Crystal; Symmetry; Case; lab value; Method; Calculated Eg [eV]
F6 Mo1 Tl3; C2/m, no. 12; -; -; r2SCAN+U; 2.46
Ag2 Si1 Te4 Zn1; I4̄, no. 82; -; -; DFT-HSE06; 1.52
FeSbTe; P21/c; -; -; DFT-HSE06; 0.00
Ag1 In2 Li1 Te4; I4̄, no. 82; -; -; DFT-HSE06; 1.63
beryllium diphosphide; Pna2₁, no. 33; start: r²SCAN; -; GW (G0W0 from r2SCAN); 2.25
Co1 Ga4 Mg1; Pmma, no. 51; -; -; DFT-r2SCAN; 0.00
C2 Li1 N4 Na3; R3̄, no. 148; -; -; DFT-HSE06; 4.74
Cs3 In2 Sb3; Cmcm, no. 63; -; -; r2SCAN+rVV10; 0.74
Cs1 F9 Na1 O2 Y3; Amm2, no. 38; -; -; DFT-HSE06; 5.50
MgZn2O3; Immm; -; MgZn2O3 (alloy, P63mc): band gap = 3.99 eV (film, optical transmission); TASK; 3.32
AgHgCdInS4; Pc; -; -; DFT-HSE06; 1.43
Li1 S7 Zr4; R3m, no. 160; -; -; r2SCAN+rVV10; 0.00
As4 B2 Ge1 O13 Si1; P2₁, no. 4; -; -; DFT-HSE06; 5.81
actinium phosphide; Fm3̄m, no. 225; -; -; DFT-HSE06; 0.56
Zn2(BF4)As; C2; -; -; DFT-HSE06; 3.64
La1 Mg5 S11 Sb9 Se9; Cm, no. 8; -; -; DFT-HSE06; 2.00
Ag1 Li5 Ta2 Te8; I4̄m2, no. 119; -; -; DFT-HSE06; 2.24
InI; Fm-3m; -; -; r2SCAN+rVV10; 1.21
GaAsO4; Cmmm; -; -; DD-r2SCANH with spin-orbit coupling; 3.88
MgAl4Te7; C2; -; -; HSEsol; 2.32
Ga1 In5 Li6 Ni3 O15; C2/c, no. 15; -; -; DFT-HSE06; 3.39
LiCu2TaS4; P-42m; -; -; DFT-HSE06; 2.89
lithium metavanadate; C2/c, no. 15; -; band gap = 3.1 eV (powder, 295 K, diffuse reflectance); DFT-HSE06; 4.58
thortveitite-type scandium disilicate; -; -; -; DFT-HSE06; 6.39